Within revPBE, ordered Si0.75Ge0.25 (#9) (remark: doubtful: it includes the strain energy of another functional's geometry) is found to have an energy of formation of 0.21 eV/atom.
Within SevenNet-0 (machine-learned potential), ordered Ta0.25Nb0.75N (#187) is found to have an energy of formation of -1.01 eV/atom.
Within PET-OMat-S (machine-learned potential), rock-salt CsCl (Fm-3m) is found to have an energy of formation of -2.12 eV/atom. Experimentally, CsCl (Pm-3m) has a formation enthalpy of -442.9 kJ/mol (compiled standard enthalpy).
AuRbS (#63) was studied in PBEsol+D3(BJ), where its energy of formation equals -0.79 eV/atom.
Within MACE-MPA-0 (machine-learned potential), ZrV3 (Fm-3m) is found to have an energy of formation of 0.21 eV/atom.
Hf2Zr2CN3 (#139) was studied in WC (remark: doubtful: it includes the strain energy of another functional's geometry), where its energy of formation equals -1.91 eV/atom.
Within DFT-PBEsol, TaNb4VN6 (P-6) is found to have an energy of formation of -1.31 eV/atom.
Ru3Ni (#221) was studied in PET-OMat-S (machine-learned potential), where its energy of formation equals 0.19 eV/atom.
ReMoSe4 (#8) was studied in DFT (LDA) (remark: doubtful: it includes the strain energy of another functional's geometry), where its energy of formation equals -0.44 eV/atom.
Within PET-MAD-S 1.6 (machine-learned potential), GeSb2Se4 (R3m) (remark: doubtful: it includes the strain energy of another functional's geometry) is found to have an energy of formation of -0.21 eV/atom.
Within DFT (LDA), tetragonal LaC2 (#139) (remark: doubtful: it includes the strain energy of another functional's geometry) is found to have an energy of formation of -0.08 eV/atom. Experimentally, LaC2 (I4/mmm) has a formation enthalpy of -17 kcal/mol (298 K).
Within MACE-MPA-0 (machine-learned potential), ScAlB2N4 (Pm) is found to have an energy of formation of -1.03 eV/atom.
Within DFT-PBEsol, spinel TiCrCuS4 (#74) is found to have an energy of formation of -0.95 eV/atom.
orthorhombic Ca3NAs was studied in rev-vdW-DF2 (remark: doubtful: it includes the strain energy of another functional's geometry), where its energy of formation equals -1.23 eV/atom.
WTeSe (Pm) was studied in SevenNet-0 (machine-learned potential) (remark: doubtful: it includes the strain energy of another functional's geometry), where its energy of formation equals -0.35 eV/atom.
quartz-type GeO2 was studied in DFT-PBE, where its energy of formation equals -1.48 eV/atom. Experiment gives GeO2 (P3221) a formation enthalpy of -132.3 kcal/mol (hexagonal, α-quartz type, 298 K).
Within SevenNet-l3i5 (machine-learned potential), ZrNbC2 (R-3m) is found to have an energy of formation of -0.73 eV/atom.
rock-salt LuSe (#225) was studied in DFT-PBE, where its energy of formation equals -1.60 eV/atom.
La3Te2S (#139) was studied in WC, where its energy of formation equals -1.76 eV/atom.
Within DFT (LDA), PbCs2GeI6 (#26) is found to have an energy of formation of -1.24 eV/atom.
Within rev-vdW-DF2, PbSb2Te4 (#166) is found to have an energy of formation of -0.20 eV/atom.
Within optB88-vdW, Pd4Pt2Si3 (#38) is found to have an energy of formation of -0.58 eV/atom.
Within PET-OMat-S (machine-learned potential), Zr5ScGaTe2 (Amm2) is found to have an energy of formation of -0.62 eV/atom.
Within DFT (r2SCAN), ordered In0.8Ga0.2As0.4Sb0.6 (#8) is found to have an energy of formation of -0.27 eV/atom.
BiNbLi2O6 (#148) was studied in DFT-PBE (remark: doubtful: it includes the strain energy of another functional's geometry), where its energy of formation equals -1.81 eV/atom.
Within DFT (r2SCAN), Ca2Rb4CsAs3 (#139) is found to have an energy of formation of -0.73 eV/atom.
ordered Al0.25Ga0.75P (#215) was studied in DFT-PBE (remark: doubtful: it includes the strain energy of another functional's geometry), where its energy of formation equals -0.50 eV/atom.
Ga2NP (#156) was studied in DFT (r2SCAN) (remark: doubtful: it includes the strain energy of another functional's geometry), where its energy of formation equals -0.26 eV/atom.
Within DFT (r2SCAN), MnK6Cl8 (#225) is found to have an energy of formation of -2.12 eV/atom.
Within DFT (LDA), LaOH (#129) (remark: doubtful: it includes the strain energy of another functional's geometry) is found to have an energy of formation of -2.45 eV/atom.
Within MACE-MPA-0 (machine-learned potential), TaP4 (#15) is found to have an energy of formation of -0.35 eV/atom.
Within WC, SnGeSc4Te8 (C222) is found to have an energy of formation of -0.85 eV/atom.